First-principles data

zirconium tantalum nitride ZrTaN2 in P-3m1, (10-10) face, t_film = 7.8 Å
functional: PBEsol
average nearest-neighbor distance: 2.149 Å
geometric slab thickness excluding atomic radii: 6.400 Å
closest atom–atom distance: 2.075 Å

zirconium vanadium phosphide ZrVP in Pnma, (001) face, t_film = 15.6 Å
functional: r2SCAN
remark: doubtful: it includes the strain energy of another functional's geometry
specific surface energy: 2.38 J/m²

HfSSe in P3m1, nanosheet, 2 layers thick
functional: HSE06@PBE
remark: doubtful
VBM depth below vacuum: 6.18 eV

LuAu2In intermetallic in Fm-3m
functional: r2SCAN
volume: 20.2 Å³ per atom
experiment: volume 19.84 Å³/atom (diffraction)

ZrSi2GeO8 in P2/m
functional: LDA
CBM effective mass: 0.73 mₑ

2H-MoTe2 in P63/mmc, sheet, 3 layers
functional: HSE06@PBE
E_vac − E_CBM: 3.62 eV
experiment: MoTe2 (P63/mmc): electron affinity 4.14 eV (film, 5.6 nm, UPS valence edge combined with the Tauc gap)

TiCrFe2S4 in P2/m
functional: RPBE
remark: doubtful
DOS within ~0.4 eV of EF: 0.649 states/eV per atom
largest on-site spin moment: 2.937 μ_B

Mo2Fe in Fmmm, (001) surface, 12.9 Å film
functional: EAM (force field)
specific surface energy: 2.41 J/m²

iron cobalt boride FeCoB2 in Pmc21, (010) face, t_film = 3.9 Å
functional: PBEsol
magnetization M: 0.76 Bohr magnetons per atom

cobalt nickel silicide CoNiSi4 in P4/mmm, neutral Co-on-Ni antisite (Co_Ni), periodic cell with 24 atoms
functional: PBEsol
DOS within ~0.4 eV of EF: 0.221 states/eV per atom

Nb3MoCN2(100) surface in I4mm, t_film = 8.7 Å
functional: PBEsol
specific surface energy: 1.66 J/m²

CSi5 in C2/m, P substituting for C, 1 in 6
functional: r2SCAN
DOS within ~0.4 eV of EF: 0.088 states/eV per atom

magnesium hafnium nitride Mg4HfN4 in P-43m
functional: PBEsol
computed largest energy gap near the Fermi level: 2.354 eV
computed E_gap (HOMO-LUMO): 2.354 eV

hafnium iridium silicide HfIrSi2 in Pmn21
functional: SevenNet-0 (machine-learned potential)
remark: without LO-TO splitting
highest-frequency Γ mode without LO–TO splitting: 328 cm^-1

PbSi5C6 in P3m1, neutral Pb-on-Si antisite (Pb_Si) (site 5 of 5), periodic cell with 36 atoms
functional: GFN1-xTB (tight binding)
computed largest energy gap near the Fermi level: 1.708 eV
computed E_gap (HOMO-LUMO): 1.708 eV

FeCo2Ni in P4/mmm, Au substituting for Ni, 12.5% Au
functional: PBEsol
DOS within ~0.4 eV of EF: 0.959 states/eV per atom
spin polarization near the Fermi level: -45.47 %
total spin magnetic moment of the cell: 50.29 μ_B
largest on-site spin moment: 2.619 μ_B

ScInN2 in P4/mmm, (110) surface, 11.4 Å film
functional: HSEsol
VBM depth below vacuum: 4.26 eV

In4SbPAs2 in Pm
functional: PET-OMAD-S (machine-learned potential)
volume: 29.0 Å³ per atom

ordered In0.6Al0.4N in R3m, Sn-on-In substitution (Sn_In) (site 2 of 3), on 1 of 12 sublattice sites
functional: PBE
a-axis lattice constant: 3.381 Å
c lattice constant: 42.00 Å
average distance from the dopant site to its 4 nearest neighbors: 2.098 Å
volume change per atom: 0.393 %

Mn3Ir intermetallic in P63/mmc
functional: PBE
DOS within ~0.2 eV of EF: 1.108 states/eV per atom

iron palladium nickel antimonide Fe2PdNiSb12 in P-1, neutral Ni-on-Fe antisite (Ni_Fe) (site 1 of 2), periodic cell with 32 atoms
functional: PBE
mean outward displacement of first-shell atoms from the defect site: 0.044 Å
displacement d_max of the most displaced host atom: 0.065 Å

zirconium(IV) oxide, slab model of the (101) surface, ~15 Å thick
functional: PBEsol
a-axis lattice constant: 3.584 Å
b: 6.297 Å
average nearest-neighbor distance: 2.070 Å
thickness between the outermost atoms: 13.39 Å

Co2Pd in I4/mmm, (110) surface, 7.5 Å film
functional: PBE
magnetization M: 1.35 Bohr magnetons per atom

CoNiAl2 intermetallic in Pmc21, (010) face, t_film = 9.8 Å
functional: PBEsol
WF: 4.21 eV

MgO in Fm-3m, (001) surface, 12.7 Å film
functional: r2SCAN
remark: doubtful: it includes the strain energy of another functional's geometry
specific surface energy: 1.16 J/m²
experiment: surface energy 1.2 J/m² (rock-salt, (001) face)

hafnium zirconium titanium nitride HfZr3Ti2N6 in P-3m1, neutral vacancy on the Zr sublattice (V_Zr) (site 1 of 2), periodic cell with 48 atoms
functional: PBEsol
mean outward displacement of first-shell atoms from the defect site: 0.053 Å
displacement d_max of the most displaced host atom: 0.101 Å

Mg6SiGe2 in Immm, (001) surface, 6.7 Å film
functional: PBE
remark: doubtful: it includes the strain energy of another functional's geometry
specific surface energy: 0.91 J/m²

Zr2CN in P4/mmm, neutral C vacancy, 32-atom cell
functional: PBEsol
mean outward displacement of first-shell atoms from the defect site: 0.082 Å
displacement d_max of the most displaced host atom: 0.089 Å

TiSSe, neutral vacancy on the Se sublattice (V_Se) in a sheet, 36-atom simulation cell, with respect to the elemental phases
functional: r2SCAN
remark: doubtful: it includes the strain energy of another functional's geometry
defect formation enthalpy ΔHf: 1.49 eV

ZnSnCTe in R3m
functional: PET-MAD-S 1.6 (machine-learned potential)
volume: 22.4 Å³ per atom

Ga2AsBi in R3m, Sb-on-As substitution (Sb_As), on 1 of 13 sublattice sites
functional: PBE+D3(BJ)
remark: doubtful: it includes the strain energy of another functional's geometry
substitution energy: 0.15 eV

ordered WSe1.25Te0.75 in P3m1, Bi-on-Se substitution (Bi_Se) (site 3 of 5), on 1 of 15 sublattice sites
functional: HSE06
remark: doubtful
total spin magnetic moment of the cell: 0.500 μ_B
largest on-site spin moment: 0.144 μ_B